Simulation summary

Task: estimate the PET-OMAD-S (machine-learned potential) result for Ti5Al3C (P6_3/mcm).
Answer: min. optical phonon freq. at Γ (imag. as negative) 57.95 cm^-1

Q: What does hybrid DFT (HSE06) give for TaAg2Al2Ge (I4/mmm)?
A: The calculated band gap is 0.0 eV.

Task: estimate the PET-OMAD-S (machine-learned potential) result for Au3BrI2 (Imm2).
Answer: formation energy per atom 0.0 eV/atom

Task: estimate the evGW0@PBEsol result for BaZnAsF (P4/nmm).
Answer: calculated band gap 1.0 eV

Q: What does DFT (r2SCAN) give for K3Na2AuO2Te (P-4m2) (+1% isotropic strain within the (001) plane)?
A: The electron effective mass is 1.02 m_0.

Task: estimate the MACE-MPA-0 (machine-learned potential) result for TiCo (Pm-3m) (-2% isotropic strain within the (110) plane).
Answer: strain energy per atom 7.370 meV per atom and mean in-plane stress σ∥ (positive = tensile) -4.611 GPa

Q: What does PET-MAD-S 1.6 (machine-learned potential) give for BiSbTe (Pnma)?
A: The formation energy per atom is -0.1 eV/atom.

Q: What does DFT-PBEsol give for Sr2Zr3O8 (C2/m)?
A: The aggregate shear-wave velocity VS is 3.148 km s⁻¹ and the ΘD (elastic) is 424.2 K.

Q: What does GFN1-xTB (tight binding) give for Ge8SiC7 (P3m1) (+1.6% isotropic strain within the (0001) plane)?
A: The N(E) within ~0.4 eV of EF is 0.257 states/eV per atom, the strain energy per atom is 7.037 meV per atom and the mean in-plane stress σ∥ (positive = tensile) is 4.890 GPa.

Q: What does DFT-PBEsol give for Pt10AlGaAs2 (I4/mmm)?
A: The bulk modulus B is 226 GPa.

Task: estimate the rSCAN result for ScTaN2O (P4mm).
Answer: calculated band gap 1.4 eV

Q: What does AM05 give for Fe11Si (Cmmm) (spins ferromagnetic) (remark: doubtful: it includes the strain energy of another functional's geometry)?
A: The formation energy per atom is -0.1 eV/atom.

Q: What does DFT (r2SCAN) give for Co2ZrSi2 (I4/mmm) (ε = -3% along [100], all other strain components zero)?
A: The N(E) within ~0.2 eV of EF is 0.407 states/eV per atom, the strain energy per atom is 13.51 meV per atom and the σ (uniaxial, tension positive) is -11.08 GPa.

Task: estimate the TASK result for InAl3SbAs3 (P3m1) (+2% isotropic strain within the (0001) plane).
Answer: calculated band gap 1.5 eV

Q: What does DFT-PBEsol give for MgLa2Co2 (Cmmm)?
A: The total magnetic moment per atom is 0.3 μB per atom.

Task: estimate the DFT-PBEsol result for ZnGaNO (Pca2_1) (+1.5% [100] uniaxial strain).
Answer: volume 12 Å³ per atom

Task: estimate the DFT-PBEsol result for Mg2SiO4 (P-3m1) (-0.8% biaxial strain in the (0001) plane).
Answer: electron effective mass 0.40 m_0

Q: What does DFT (r2SCAN) give for HfPd2CoSi4 (Pm)?
A: The mass density is 7.989 g/cm^3, the mean nearest-neighbour distance is 2.365 Å, the unit cell dimension a is 5.676 Å, the cell parameter along the b axis is 3.674 Å, the unit-cell parameter c is 5.715 Å and the interaxial angle β in the conventional cell is 101.1 deg.

Task: estimate the hybrid DFT (HSE06) result for CsKCa2As2 (P4mm).
Answer: strong-absorption onset (α = 10 μm⁻¹) 2.847 eV, reflectance R at λ = 589 nm 21.10 %, refractive index n (λ = 589 nm) 2.699, k at 589 nm 0.003, refractive index n (λ = 193 nm) 1.050 and k at 193 nm 1.329

Q: What does PBEsol+DMFT give for MgRhCo2C (P4/mmm)?
A: The highest long-lived on-site d-electron moment in the paramagnetic (PM) phase is 0.472 Bohr magnetons, the largest equal-time local magnetic moment of any d shell is 1.461 Bohr magnetons and the m*/m_band is 2.085.

Q: What does PET-OMat-S (machine-learned potential) give for TaFeP (Pnma)?
A: The volume is 13 Å³ per atom.

Q: What does r2SCAN+D3(BJ) give for C17H22B10 (P-1) (remark: doubtful: the cell isn't fully relaxed)?
A: The min. optical phonon freq. at Γ (imag. as negative) is 40.70 cm^-1.

Task: estimate the DFT-PBEsol result for CuGaTi2O6 (R3).
Answer: formation energy per atom -2.4 eV/atom

Task: estimate the DFT-PBEsol result for 2H delafossite AgAlO2 (under +2.4% shear between [11-20] and [1-100]).
Answer: electron effective mass 0.49 m_0

Q: What does r2SCAN+D3(BJ) give for AsS2 (R-3m)?
A: The N(E) within ~0.2 eV of EF is 0.526 states/eV per atom.

Q: What does rVV10 give for VPt3S8 (C2/m)?
A: The total magnetic moment per atom is 0.1 μB per atom.

In experiments on CdS (F-43m), the volume is 24.81 Å³/atom (diffraction).
Task: estimate the DFT-PBEsol result for CdS (R3m).
Answer: volume 25 Å³ per atom

Task: estimate the DFT-PBEsol result for Zr3WN6 (Cmc2_1).
Answer: hole eff. mass (directional harmonic avg.) 1.631 m_0

Task: estimate the DFT-PBEsol result for ilmenite-type MgSnO3 (R-3).
Answer: volume 11 Å³ per atom

Task: estimate the DFT-PBEsol result for Ta2WGe2 (P4/mbm) (-3% isotropic strain within the (001) plane).
Answer: N(E) within ~0.2 eV of EF 0.544 states/eV per atom, strain energy per atom 32.19 meV per atom and mean in-plane stress σ∥ (positive = tensile) -10.74 GPa

Task: estimate the N12 result for MnFeIn (Pnma) (remark: doubtful: it includes the strain energy of another functional's geometry).
Answer: formation energy per atom 0.2 eV/atom

Task: estimate the rVV10 result for HfVSe2Te2 (Cm).
Answer: near-EF spin polarization 66.30 %, arithmetic mean of the Voigt and Reuss shear moduli 17.76 GPa, E_VRH 45.32 GPa, largest atomic spin magnetic moment 1.394 Bohr magnetons and Poisson's ratio from the Hill-averaged bulk and shear moduli 0.276